formula & space group & case & functional & result & experimental value \\
\hline
AsBGaP & P3m1 & (0001) plane strained biaxially by -2.4%, remaining dimensions unchanged & r²SCAN & mean density of states in a window of roughly ±0.2 eV centred on EF 0.070 states/eV per atom; total energy per atom referenced to zero strain 15.68 meV per atom; half-trace of the in-plane stress tensor (compression negative) -6.346 GPa & - \\
MoP & P-6m2 & - & GGA-PBE & mean density of states in a window of roughly ±0.2 eV centred on EF 0.406 states/eV per atom; mean Fermi speed 6.007 10⁵ m/s & - \\
Ge₂Pb₃Sn & P3m1 & - & revPBE+SOC & mean density of states in a window of roughly ±0.2 eV centred on EF 0.218 states/eV per atom & - \\
NNb & Fm3̄m & - & r²SCAN & mean density of states in a window of roughly ±0.2 eV centred on EF 0.504 states/eV per atom; polycrystalline shear modulus in the Voigt-Reuss-Hill approximation 114.9 GPa; polycrystalline Young's modulus (Hill) 308.1 GPa; second-order elastic constant C11 648.5 GPa; second-order elastic constant C12 157.2 GPa; second-order elastic constant C44 65.29 GPa & shear modulus = 165 GPa (Voigt average of elastic constants measured by neutron scattering), Young's modulus = 360 GPa (cubic, 298 K), C11 = 608 GPa (295 K, neutron scattering), C12 = 134 GPa (295 K, neutron scattering), C44 = 117 GPa (295 K, neutron scattering) \\